We ran PBE+U on Na13AgNi2O9 in P3 and found that its volume is 14.5 Å³/atom. When tetragonal CdGeO2 in P4/nmm (on the lattice of CdSnO2) is calculated with rev-vdW-DF2, the computed smallest direct gap is 1.918 eV. When monoclinic Al2Hf2O7 in C2/m is calculated with MACE-MPA-0 (machine-learned potential), the ΔE_f is -3.26 eV atom⁻¹. We ran DFT (PBE) on wurtzite BP in P63mc (-1% biaxial strain in the (0001) plane) and found that its strain energy is 3.464 meV atom⁻¹ and its mean in-plane stress σ_∥ (positive = tensile) is -4.759 GPa. We ran DFT (PBEsol) on orthorhombic VNbSe4 in Cmmm and found that its DOS within ~0.2 eV of E_F is 0.725 states/eV per atom, its spin polarization near the Fermi level is 16.69 % and its largest on-site spin moment is 0.469 μ_B. When Cu2AlGaO4 in P-3m1 is calculated with MACE-MPA-0 (machine-learned potential), the elastic constant C44 is 35.18 GPa, the ν_VRH is 0.314, the isotropic aggregate V_P is 6.562 km/s, the speed of sound (shear waves, polycrystal) is 3.418 km/s and the Debye temperature from elastic constants is 514.1 K. We ran MS2 on monoclinic Ti2WSi2Ge4 in C2 (+2.4% uniaxial strain along [010]) and found that its DOS within ~0.2 eV of E_F is 0.302 states/eV per atom. When tetragonal BaSe3 in P-421m is calculated with r2SCAN meta-GGA, the computed band gap is 1.32 eV. Experiment gives BaSe3 (P-421m) a band gap of 1.6 eV (powder, optical absorption edge).